{"formula": "TbCrO3", "sg": "Pnma", "xc": "PBE+U", "cell length a [Å]": 5.610, "b [Å]": 7.667, "c lattice constant [Å]": 5.322, "experimental value": "a = 5.519, b = 7.579, c = 5.294 Å (powder, X-ray diffraction, on the paper's own axes)"}
{"formula": "rhombohedral InGaO3", "sg": "R32", "xc": "GGA-PBEsol", "cell length a [Å]": 5.279, "c lattice constant [Å]": 13.90, "crystallographic density Dx [g/cc]": 6.907, "mean nearest-neighbor separation [Å]": 2.029}
{"formula": "trigonal GaAl2N3", "sg": "P3m1", "case": "under biaxial strain of +1% in the (0001) plane", "xc": "GGA-PBE", "cell length a [Å]": 3.189, "c lattice constant [Å]": 15.22, "crystallographic density Dx [g/cc]": 4.106, "mean nearest-neighbor separation [Å]": 1.923, "min. N–1NN distance [Å]": 1.911, "longest center-to-vertex distance in the N coordination polyhedron [Å]": 1.993}
{"formula": "rhombohedral Mg2Cd2HgS5", "sg": "R3m", "case": "-1.5% uniaxial deformation along [0001]", "xc": "GGA-PBEsol", "cell length a [Å]": 4.106, "c lattice constant [Å]": 49.07, "crystallographic density Dx [g/cc]": 4.410, "mean nearest-neighbor separation [Å]": 2.479, "min. S–1NN distance [Å]": 2.432, "longest center-to-vertex distance in the S coordination polyhedron [Å]": 2.537}
{"formula": "zinc-blende BP", "sg": "F-43m", "case": "-4.5% uniaxial strain along [111]", "xc": "GGA-PBEsol", "cell length a [Å]": 4.470, "crystallographic density Dx [g/cc]": 3.113, "mean nearest-neighbor separation [Å]": 1.899, "min. P–1NN distance [Å]": 1.899, "longest center-to-vertex distance in the P coordination polyhedron [Å]": 1.948, "mean strain normal to the load axis [%]": 0.500, "experimental value": "unstrained BP (sphalerite, F-43m): density 2.97 g/cm³ (theoretical (X-ray) density); unstrained BP (zinc blende, F-43m): a = 4.538 Å (single crystal, 100 K, single-crystal XRD)"}
{"formula": "orthorhombic FePtPdNi", "sg": "Pmmm", "case": "under biaxial strain of -1.5% in the (010) plane", "xc": "GGA-PBEsol", "cell length a [Å]": 3.565, "b [Å]": 3.851, "c lattice constant [Å]": 3.750, "crystallographic density Dx [g/cc]": 13.42, "mean nearest-neighbor separation [Å]": 2.587, "min. Pt–1NN distance [Å]": 2.587}
{"formula": "trigonal Al4TiC4", "sg": "P-3m1", "case": "+1% uniaxial deformation along [1-100]", "xc": "GGA-PBE", "cell length a [Å]": 3.316, "c lattice constant [Å]": 21.57, "crystallographic density Dx [g/cc]": 3.319, "mean nearest-neighbor separation [Å]": 2.018, "min. Al–1NN distance [Å]": 1.930, "longest center-to-vertex distance in the Al coordination polyhedron [Å]": 2.186}
{"formula": "RbYCdN2", "sg": "P-4m2", "xc": "GGA-PBEsol", "cell length a [Å]": 4.161, "c lattice constant [Å]": 6.601, "crystallographic density Dx [g/cc]": 4.573, "mean nearest-neighbor separation [Å]": 2.466}
{"formula": "trigonal YSc2N3", "sg": "P-3m1", "xc": "GGA-PBEsol", "cell length a [Å]": 3.254, "c lattice constant [Å]": 7.969, "crystallographic density Dx [g/cc]": 5.019, "mean nearest-neighbor separation [Å]": 2.285}
{"formula": "hexagonal WMoTe4", "sg": "P-6m2", "case": "under biaxial strain of +1.5% in the (0001) plane", "xc": "rev-vdW-DF2", "cell length a [Å]": 3.588, "c lattice constant [Å]": 13.98, "crystallographic density Dx [g/cc]": 8.419, "mean nearest-neighbor separation [Å]": 2.744, "min. Mo–1NN distance [Å]": 2.742, "longest center-to-vertex distance in the Mo coordination polyhedron [Å]": 2.742}
{"formula": "HfTi3Si3Ge", "sg": "Pm", "case": "+0.8% biaxial strain in the (010) plane", "xc": "GGA-PBEsol", "cell length a [Å]": 5.108, "b [Å]": 3.661, "c lattice constant [Å]": 6.664, "crystallographic density Dx [g/cc]": 6.382, "mean nearest-neighbor separation [Å]": 2.523, "min. Hf–1NN distance [Å]": 2.617}
{"formula": "B27 FeB", "xc": "GGA-PBE", "cell length a [Å]": 5.409, "b [Å]": 2.945, "c lattice constant [Å]": 3.991, "crystallographic density Dx [g/cc]": 6.963, "mean nearest-neighbor separation [Å]": 1.963, "experimental value": "a = 5.51, b = 2.95, c = 4.06 Å (powder, room-temperature XRD, on the paper's own axes), density 6.75 g/cm³"}
{"formula": "orthorhombic SrCa2CrBi3", "sg": "Cmce", "xc": "GGA-PBE", "cell length a [Å]": 20.36, "b [Å]": 6.873, "c lattice constant [Å]": 13.63}
{"formula": "rutile (TiO2)", "xc": "GGA-PBE", "cell length a [Å]": 4.647, "c lattice constant [Å]": 2.968, "crystallographic density Dx [g/cc]": 4.139, "mean nearest-neighbor separation [Å]": 1.960, "d_min(Ti–any atom) [Å]": 1.960, "experimental value": "a = 4.59, c = 2.96 Å (powder, X-ray diffraction), density 4.24 g/cm³ (rutile, specific gravity)"}
{"formula": "hexagonal BaNi2Al9", "sg": "P6/mmm", "xc": "GGA-PBE", "cell length a [Å]": 7.944, "c lattice constant [Å]": 3.974, "experimental value": "a = 7.93, c = 3.96 Å (single crystal, X-ray diffraction)"}
{"formula": "rhombohedral MgZnO2", "sg": "R3m", "case": "under biaxial strain of +1.6% in the (0001) plane", "xc": "GGA-PBEsol", "cell length a [Å]": 3.286, "c lattice constant [Å]": 15.52, "crystallographic density Dx [g/cc]": 4.176, "mean nearest-neighbor separation [Å]": 1.980, "min. O–1NN distance [Å]": 1.977, "longest center-to-vertex distance in the O coordination polyhedron [Å]": 2.001}